Q: What does DFT (PBEsol) give for tetragonal MgTi4Co5 (space group P4/mmm)?
A: The a is 2.934 angstrom, the cell length c is 14.84 angstrom, the volumetric mass density is 6.634 g/cm³ and the mean nearest-neighbour distance is 2.504 angstrom.

Q: What does DFT (PBEsol) give for rhombohedral Nb6Fe7 (space group R-3m) (at 8 GPa)?
A: The a is 4.750 angstrom, the cell length c is 25.98 angstrom, the volumetric mass density is 9.304 g/cm³, the mean nearest-neighbour distance is 2.495 angstrom, the shortest Nb nearest-neighbour distance is 2.570 angstrom and the maximum distance from Nb to its first-shell neighbors is 3.036 angstrom.

Task: estimate the r2SCAN+rVV10 result for trigonal TiSn2Pt2Se10 (space group P3m1) (uniaxial strain ε = +1.2% along [1-100]).
Answer: a 3.773 angstrom, cell length c 28.87 angstrom, volumetric mass density 6.888 g/cm³, mean nearest-neighbour distance 2.603 angstrom, shortest Sn nearest-neighbour distance 2.691 angstrom and maximum distance from Sn to its first-shell neighbors 2.710 angstrom

Task: estimate the DFT (r2SCAN) result for CePtPO (space group P4/nmm) (at 16 GPa).
Answer: a 3.819 angstrom, cell length c 7.993 angstrom, volumetric mass density 10.89 g/cm³, mean nearest-neighbour distance 2.357 angstrom, shortest P nearest-neighbour distance 2.429 angstrom and maximum distance from P to its first-shell neighbors 2.429 angstrom

Q: What does DFT (r2SCAN) give for trigonal InAl3PAs3 (space group P3m1)?
A: The a is 4.037 angstrom, the cell length c is 13.34 angstrom, the volumetric mass density is 3.982 g/cm³ and the mean nearest-neighbour distance is 2.466 angstrom.

Q: What does DFT (r2SCAN) give for rhombohedral ordered InP0.25Sb0.75 (space group R3m) (uniaxial strain ε = -2.25% along [0001])?
A: The a is 4.549 angstrom, the cell length c is 43.39 angstrom, the volumetric mass density is 5.481 g/cm³, the mean nearest-neighbour distance is 2.720 angstrom, the shortest P nearest-neighbour distance is 2.544 angstrom and the maximum distance from P to its first-shell neighbors is 2.705 angstrom.

In the lab, unstrained VO2 (rutile, P42/mnm) shows a = 4.554, c = 2.856 Å (high-temperature metallic phase). In the lab, unstrained VO2 (tetragonal, P42/mnm) shows a density of 4.65 g/cm³ (theoretical density).
Task: estimate the DFT (r2SCAN) result for vanadium dioxide(R) (uniaxial strain ε = +1.2% along [110]).
Answer: a 4.573 angstrom, cell length c 2.826 angstrom, volumetric mass density 4.662 g/cm³, mean nearest-neighbour distance 1.914 angstrom, shortest O nearest-neighbour distance 1.910 angstrom and maximum distance from O to its first-shell neighbors 1.955 angstrom

Task: estimate the DFT (r2SCAN) result for Ga3In4As4Sb3 (space group R3m) (at 4 GPa).
Answer: a 4.240 angstrom, cell length c 72.66 angstrom, volumetric mass density 5.872 g/cm³, mean nearest-neighbour distance 2.517 angstrom, shortest Sb nearest-neighbour distance 2.597 angstrom and maximum distance from Sb to its first-shell neighbors 2.773 angstrom

Task: estimate the DFT (r2SCAN) result for hexagonal La2PdAs2 (space group P63/mmc) (+1% (0001) biaxial strain).
Answer: a 4.443 angstrom, cell length c 15.02 angstrom, volumetric mass density 6.907 g/cm³, mean nearest-neighbour distance 2.898 angstrom, shortest La nearest-neighbour distance 3.120 angstrom and maximum distance from La to its first-shell neighbors 3.240 angstrom

In the lab, TiF3 (R-3c) shows a density of 2.98 g/cm³.
Q: What does DFT (PBEsol) give for ReO3-type titanium trifluoride?
A: The a is 3.903 angstrom, the volumetric mass density is 2.928 g/cm³ and the mean nearest-neighbour distance is 1.952 angstrom.

Q: What does DFT (r2SCAN) give for monoclinic Hf2ZrO (space group Cc)?
A: The a is 9.685 angstrom, the b-axis length is 5.611 angstrom, the cell length c is 6.068 angstrom, the volumetric mass density is 11.06 g/cm³, the mean nearest-neighbour distance is 2.247 angstrom and the angle β between the conventional lattice vectors a and c is 122.3 °.

As measured, CoIn2 (CuMg2 type, Fddd) at ambient pressure has a density of 8.68 g/cm³. As measured, CoIn2 (Fddd) has a = 5.282, b = 9.402, c = 17.846 Å (diffraction, on the paper's own axes).
Q: What does DFT (r2SCAN) give for orthorhombic CoIn2 (space group Fddd) (at 5 GPa)?
A: The a is 5.102 angstrom, the b-axis length is 9.304 angstrom, the cell length c is 17.42 angstrom, the volumetric mass density is 9.271 g/cm³, the mean nearest-neighbour distance is 2.622 angstrom and the shortest Co nearest-neighbour distance is 2.614 angstrom.